DFT results

Calculations on LuLiGeO4 (space group Imma) with DFT-r2SCAN yield a formation energy per atom of -2.62 eV/atom.

With r2SCAN+U, we obtain for MnAgF3 (space group Cmcm) a volume per atom of 13.2 Å3/atom.

With r2SCAN+D4, we obtain for P2HI5O2 (space group P1) a volume per atom of 35.6 Å3/atom.

Calculations on VNbGdN4 (space group Amm2) with DFT-r2SCAN yield a largest atom-resolved magnetic moment of 6.87 μB, a saturation magnetisation μ_0M_s of 0.98 T, a magnitude of the spin polarisation of the Fermi-level density of states of 44 % and an energy gain of the FM state over the most stable alternative spin configuration of -11.4 meV per magnetic atom.

Calculations on MnCsCl4 (space group Cmcm) with r2SCAN+U+rVV10 (remark: the magnetic order is undecided) yield a total magnetic moment per atom of 0.67 Bohr magnetons per atom.

Calculations on Na3MnThCl9 (space group C2/m) with r2SCAN+U+rVV10 yield a formation energy per atom of -2.12 eV/atom.

Calculations on IrW2B2 (space group Cmmm) with DFT-r2SCAN yield a mass density of 17.09 g/cm³, an energy above the convex hull of competing phases of 119 meV/atom, an atomization energy per atom of 7.35 eV/atom and a total density of states (TDOS) at E_F of 0.47 per eV per atom.

With DFT-r2SCAN, we obtain for BiTiZr (space group I4/mmm) a total magnetic moment per atom of 0.04 Bohr magnetons per atom.

Experimentally, Ta2O5 (Pmmm) has a volume of 12.73 Å³/atom (diffraction). Calculations on B-Ta2O5 with DFT-r2SCAN yield a volume per atom of 12.0 Å3/atom.

Calculations on Fe2CoSe4 (space group C2/m) with DFT-r2SCAN yield a largest atom-resolved magnetic moment of 3.22 μB, a saturation magnetisation μ_0M_s of 0.09 T, a magnitude of the spin polarisation of the Fermi-level density of states of 41 % and an energy gain of the FM state over the most stable alternative spin configuration of -63 meV per magnetic atom.

Calculations on SbPO4 (space group P21/m) with DFT-HSE06 yield a total magnetic moment per atom of 0.00 Bohr magnetons per atom.

With DFT-r2SCAN, we obtain for TiMoNi2B2 (space group Pmn21) a volume per atom of 10.2 Å3/atom.

Calculations on Pd3Tm2Si5 (space group Ibam) with DFT-PBE (remark: 4f moments left out) yield a total magnetic moment per atom of 0.00 Bohr magnetons per atom.

Calculations on LiCu3O4 (space group Cmmm) with r2SCAN linear response, mean field yield a mean-field Néel temperature T_N from linear-response theory of 414 K.

With DFT-r2SCAN, we obtain for PdNa2P (space group R3m) a K_0 of 39 GPa.

With DFT-PBE, we obtain for OsGe2 (space group Fm-3m) a formation energy per atom of 0.21 eV/atom.